{"formula": "GeSi5", "sg": "Pmma, orthorhombic", "case": "at 3 gigapascals", "xc": "GFN1-xTB (tight binding)", "lowest optical phonon at the zone centre (negative if imaginary) [cm⁻¹]": 68.45}
{"formula": "Cu3Co", "sg": "P4/mmm", "xc": "PET-OMat-S (machine-learned potential)", "volume [Å³/atom]": 11.6}
{"formula": "Nb4TiCN4", "sg": "R3m", "case": "at 5 GPa", "xc": "r2SCAN+D3(BJ)-ATM", "computed band gap [eV]": 0.00}
{"formula": "CsSnClIBr", "sg": "P4/mmm", "case": "+1.2% uniaxial strain along [100]", "xc": "DFT-PBE", "hole mass (harmonic mean over directions) [m_e]": 0.062, "uniaxial stress, positive in tension [GPa]": 0.434}
{"formula": "Co6PtNi", "sg": "P-6m2, hexagonal", "xc": "DFT (LDA)", "magnetic moment [μB/atom]": 1.36}
{"formula": "SnGeSb4S8", "sg": "Cm", "xc": "PET-OMAD-S (machine-learned potential)", "formation energy [eV/atom]": -0.24}
{"formula": "rock-salt LiCl", "sg": "Fm-3m", "case": "+0.8% uniaxial strain along [001]", "xc": "DFT-PBE", "energy relative to the unstrained cell [meV/atom]": 0.131, "uniaxial stress, positive in tension [GPa]": 0.306}
{"formula": "La3LiAu2O6", "sg": "C2/m, monoclinic", "xc": "DFT-PBEsol", "remark": "doubtful", "electron effective mass [m_e]": 2.96}
{"formula": "WO3", "sg": "Pm-3m, cubic", "case": "-2% axial strain in the [110] direction", "xc": "vdW-DF-C09", "volume [Å³/atom]": 13.8, "observed": "unstrained WO3 (P21/c): volume 13.22 Å³/atom (diffraction)"}
{"formula": "Ga3InN4", "sg": "P-43m", "xc": "DFT-PBEsol", "density [g/cm³]": 6.401, "mean distance to the nearest neighbour [Å]": 1.984, "lattice constant a [Å]": 4.620, "mean distance from the In site to its 4 nearest neighbours [Å]": 2.116}
{"formula": "ordered W0.5Mo0.5O3", "sg": "Cmmm, orthorhombic", "xc": "PET-OMat-S (machine-learned potential)", "remark": "without LO-TO splitting", "highest zone-center phonon [cm-1]": 965}
{"formula": "Zr2SiN4", "sg": "Imma, orthorhombic", "xc": "DFT-PBE", "electron effective mass [m_e]": 0.36}
{"formula": "Ti4Co5Pt", "sg": "P4/mmm", "case": "+2% biaxial strain in the (001) plane", "xc": "SevenNet-l3i5 (machine-learned potential)", "volume [Å³/atom]": 13.5}
{"formula": "CoNi3", "sg": "R-3m, rhombohedral", "xc": "DFT (LDA)", "magnetic moment [μB/atom]": 0.84, "observed": "CoNi3 (Fm-3m): saturation moment per atom 0.9 μB (extrapolated to 0 K and infinite field, magnetic induction)"}
{"formula": "CdSnTe3", "sg": "R3m, rhombohedral", "case": "+4.5% axial strain in the [1-100] direction", "xc": "DFT-PBE", "lattice constant a [Å]": 4.526, "lattice constant c [Å]": 27.35, "density [g/cm³]": 6.501, "mean distance to the nearest neighbour [Å]": 2.997, "shortest distance from Cd to its first shell of neighbours [Å]": 2.924, "longest distance from Cd to its first shell of neighbours [Å]": 3.339}
{"formula": "1T-PtS2", "sg": "P-3m1", "case": "on the lattice of PtSe2", "xc": "optB88-vdW", "remark": "without LO-TO splitting", "highest zone-center phonon [cm-1]": 300, "observed": "PtS2 (P-3m1): highest zone-centre phonon 343 cm⁻¹ (film, Raman)"}